formula & space group & case & experiment & functional & result \\
\hline
rock-salt TiC & Fm-3m & at 6 GPa & TiC (Fm-3m) at ambient pressure: volume 10.13 Å³/atom (diffraction) & GFN1-xTB (tight binding) & V/N 10 Å³/atom \\
B1 baria & - & at 6 GPa & BaO (rocksalt, Fm-3m) at ambient pressure: band gap 4.0 eV & HSE06@PBE & computed electronic band gap 3.1 eV \\
AlBNAs & R3m & -2% biaxial strain in the (0001) plane & - & PET-OMat-S (machine-learned potential) & elastic strain energy 11.91 meV atom⁻¹; mean in-plane normal stress in the tension-positive convention -7.789 GPa \\
D022 niobium trialuminide & - & +1% strain applied along the [110] axis & - & WC & N(E) within ~0.2 eV of E$_F$ 0.133 states/eV per atom \\
CrB-type niobium monoboride & - & -1% strain applied along the [010] axis & unstrained NbB (rhombic, Cmcm): resistivity 64.5 μΩ cm & PBEsol & electrical resistivity at 300 K 9 μΩ-cm \\
CuAu-ordered GaP$_{0.5}$As$_{0.5}$ & - & - & - & PBEsol & stiffness matrix element C13 55.12 GPa; stiffness matrix element C33 122.1 GPa; stiffness matrix element C44 60.48 GPa; Poisson's ratio ν$_H$ in the Hill approximation 0.244; Vickers hardness H$_V$ from an empirical formula 7.223 GPa; aggregate compressional wave velocity V$_P$ 5.441 km s⁻¹ \\
niningerite (magnesium monosulfide) & - & -1.5% strain applied along the [110] axis & unstrained MgS (Fm-3m): volume 17.61 Å³/atom (diffraction) & PBE & V/N 18 Å³/atom \\
VCl2 & Fm-3m & - & VCl2 (hexagonal, P-3m1): density 3.09 g/cm³ & PBEsol & crystallographic density D$_x$ 3.564 g/cm³; average nearest-neighbor distance ⟨d$_{NN}$⟩ 2.642 Å; length of lattice vector a 6.101 Å; mean Cl-site bond distance (CN = 4) 2.642 Å \\